Computed values

| compound | space group | system | method | remark | result | measured |
|---|---|---|---|---|---|---|
| SbF₃ | #225 | - | PBE | - | calculated band gap Eg 3.44 eV | SbF3 (Ama2): optical gap 4.3 eV (UV-vis-NIR absorption edge) |
| LiTiPd2 | Fm-3m | - | PBEsol | - | mean atomic volume 14.1 A^3/atom | - |
| D022 TaGa₃ | - | - | PBE | - | mean atomic volume 16.1 A^3/atom | volume 16.05 Å³/atom (diffraction) |
| AlB2-type CaSi₂ | #191 | - | LDA | doubtful: it includes the strain energy of another functional's geometry | total energy with respect to the R-3m structure 53.86 meV atom⁻¹ | - |
| In₄SeS₃ | #6 | - | WC | doubtful: the k-points may have missed a band edge, or a crossing of bands | electron effective mass 0.31 m₀ | - |
| Pb₂FeSnO₆ | #123 | - | r2SCAN | - | maximum site-projected spin moment 3.365 μ_B | - |
| Mg₅In | #189 | +1.5% uniaxial strain parallel to [0001] | PBE | - | lattice parameter a 5.530 angstrom; c-axis length 5.230 angstrom; mass density 2.833 g/cm^3; average nearest-neighbor distance 3.192 angstrom; minimum distance from In to its nearest neighbors 3.193 angstrom; longest In bond length in the first coordination shell 3.201 angstrom | - |
| InAlN2 | P3m1 | - | PBEsol | - | C13 96.04 GPa; C33 332.1 GPa; C44 62.33 GPa; Hill-averaged Poisson ratio 0.297; empirically estimated Vickers hardness 11.47 GPa; vL (polycrystal) 6.942 km s⁻¹ | - |
| W₃ReS₂Se₆ | #6 | - | PBE+D3(BJ) | - | lattice parameter a 5.607 angstrom; unit cell dimension b 3.218 angstrom; c-axis length 12.65 angstrom; mass density 9.283 g/cm^3; average nearest-neighbor distance 2.483 angstrom; angle between the a and c axes of the conventional cell 90.02 ° | - |
| Sr3SeTe2 | P-6m2 | - | PBEsol+D3(BJ) | - | heat of formation -1.79 eV atom⁻¹ | - |
| SbTaC₂ | #156 | - | r2SCAN+rVV10 | - | D(E) averaged from about 0.4 eV below to about 0.4 eV above EF 0.213 states/eV per atom | - |
| BaSrScNbO₆ | #129 | -3.6% uniaxial strain parallel to [110] | HSE06 | - | calculated direct band gap 1.904 eV | - |
| V₂GeO | #65 | at a pressure of 8 GPa | PBEsol | - | mean atomic volume 11.6 A^3/atom | - |
| Tl₂InSbS₄ | #112 | - | PBE | - | mean atomic volume 30.2 A^3/atom | - |
| Al₃PAsSb | #156 | - | PBE+D3 | - | calculated direct band gap 0.638 eV | - |
| KLaZr₂O₆ | #225 | - | PBE | - | heat of formation -3.11 eV atom⁻¹ | - |